We ran PBEsol on HoRu2Si2 (I4/mmm, tetragonal) and found that its calculated energy band gap is 0.00 eV.
When the neutral Mo<sub>i</sub> defect in VMo<sub>2</sub>CrO<sub>6</sub> (R3) (40-atom simulation cell) is calculated with PBEsol (remark: doubtful: the moment doesn't fit the electron count, so bands are partly filled on this k-mesh), the total spin magnetic moment of the cell is 1.762 μB and the maximum atom-resolved spin moment is 1.026 μB.
When Co<sub>2</sub>NiGa<sub>3</sub> (110) (P4/mmm) (5.9 Å thick film) is calculated with r²SCAN+rVV10 (remark: doubtful: it includes the strain energy of another functional's geometry), the surface energy σ is 1.96 J m⁻².
We ran r2SCAN on the (010) surface of Nb8Fe (Fmmm) (4.8 Å film) and found that its average nearest-neighbour interatomic distance is 2.558 angstrom, its vertical distance between the film's topmost and bottommost nuclei is 3.043 angstrom and its shortest nearest-neighbor distance is 2.449 angstrom.
We ran PET-OMat-S (machine-learned potential) on YSc<sub>3</sub>Ni<sub>4</sub> (R-3m) and found that its C<sub>44</sub> is 40.27 GPa, its Voigt-Reuss-Hill Poisson ratio ν<sub>VRH</sub> is 0.339, its polycrystalline longitudinal elastic wave velocity v<sub>l</sub> is 4.849 km/s, its transverse sound velocity v<sub>t</sub> of the polycrystalline aggregate is 2.394 km/s and its Θ<sub>D</sub> (elastic) is 312.4 K.
When Sr<sub>3</sub>AsBi (Pmmn) is calculated with PET-MAD-S 1.6 (machine-learned potential), the Hill-averaged shear modulus G<sub>H</sub> is 20.90 GPa, the Young's modulus (Voigt–Reuss–Hill average) is 51.52 GPa, the Voigt-Reuss-Hill Poisson ratio ν<sub>VRH</sub> is 0.233, the polycrystalline longitudinal elastic wave velocity v<sub>l</sub> is 3.475 km/s, the transverse sound velocity v<sub>t</sub> of the polycrystalline aggregate is 2.051 km/s and the Θ<sub>D</sub> (elastic) is 203.8 K.
We ran vdW-DF-cx on a neutral Ir vacancy in Fe7Ir (I4/mmm) (32-atom cell, Ir-rich) (remark: doubtful: it includes the strain energy of another functional's geometry) and found that its E<sub>form</sub> is 3.28 eV.
We ran r2SCAN on Pt2AuCu3Pd2 (Fmmm) and found that its electronic DOS in a window of about ±0.4 eV centered on the Fermi energy is 0.770 states/eV per atom.
We ran optPBE-vdW on the Br<sub>Te</sub> defect in Ag<sub>2</sub>In<sub>2</sub>Se<sub>3</sub>Te (C2) (1/4 substitution) and found that its calculated electronic gap between occupied and empty levels is 0.000 eV.
We ran PBEsol on a (110)-oriented slab of Ti<sub>4</sub>CuZn (thickness ≈ 10 Å, Ag substituted for the outermost Cu) and found that its electronic DOS in a window of about ±0.2 eV centered on the Fermi energy is 0.981 states/eV per atom, its spin polarisation of the electronic states near the Fermi level is 4.26 % and its maximum atom-resolved spin moment is 0.799 μB.
We ran r2SCAN on the Bi<sub>Se</sub> defect (next to 1 Cd and 3 Zn) in ordered Cd<sub>0.5</sub>Zn<sub>0.5</sub>Se (C2) (1/18 substitution) and found that its total spin magnetic moment of the cell is 1 μB and its maximum atom-resolved spin moment is 0.239 μB.
We ran r2SCAN on Ag<sub>2</sub>V<sub>3</sub>S<sub>6</sub>Te (P-62m) and found that its a-axis length is 5.531 angstrom, its c-axis lattice parameter is 8.043 angstrom, its mass density is 5.366 g cm⁻³, its average nearest-neighbour interatomic distance is 2.400 angstrom and its shortest nearest-neighbor distance is 2.338 angstrom. In experiments on Ag2V3S6Te (P-62m), a = 5.535, c = 8.025 Å (293 K, X-ray diffraction).
When the neutral H<sub>i</sub> defect in La<sub>2</sub>Ir<sub>4</sub>ZnGe<sub>3</sub> (P-4m2) (30-atom supercell, elemental reference states) is calculated with HSE06 (remark: doubtful: it includes the strain energy of another functional's geometry), the E<sub>form</sub> is 0.06 eV.
When the neutral Vac<sub>Zn</sub> defect (site 3 of 4) in Mg<sub>4</sub>Zn<sub>4</sub>S<sub>7</sub>Se (P3m1) (48-atom simulation cell) is calculated with r2SCAN, the total spin magnetic moment of the cell is 1.995 μB and the maximum atom-resolved spin moment is 0.333 μB.
We ran PBEsol on ScAuIn (P-6m2) and found that its E<sub>form</sub> is -0.61 eV per atom.
We ran optB88-vdW on Zr<sub>3</sub>Ir<sub>2</sub>PdAl<sub>3</sub> (10-10) (P-62m) (12.3 Å thick film) (remark: doubtful: it includes the strain energy of another functional's geometry) and found that its surface energy σ is 2.30 J m⁻².